First-principles data

Crystal & Space group & System & Theory & Remark & top zone-centre optical mode [1/cm] & measured \\
\hline
In6AlN7 & I-4m2 & - & PET-OMAD-S (machine-learned potential) & without LO-TO splitting & 624 & - \\
rutile magnesium difluoride & P42/mnm & -3.6% biaxial strain in the (001) plane & r2SCAN+D3(BJ) & without LO-TO splitting & 577 & unstrained MgF2 (rutile, P42/mnm): highest zone-centre phonon = 511.2 cm⁻¹ (single crystal, 300 K, Raman spectroscopy) \\
tetragonal In2GaP3 & I-4m2 & on the lattice of In2GaAs3 & PBE & without LO-TO splitting & 288 & - \\
trigonal Te & P3121 & - & PBEsol & without LO-TO splitting & 124 & highest zone-centre phonon = 141 cm⁻¹ (Raman at room temperature) \\